Calculated properties

PET-OMAD-S (machine-learned potential) predicts that L12 Rh₃V has a mean atomic volume of 13.2 Å^3/atom. Experiment gives it a volume of 13.66 Å³/atom (diffraction).
PET-OMat-S+D3(BJ) (machine-learned potential) gives Zn₇BeS₅Se₃ in No. 156 a mean atomic volume of 19.9 Å^3/atom.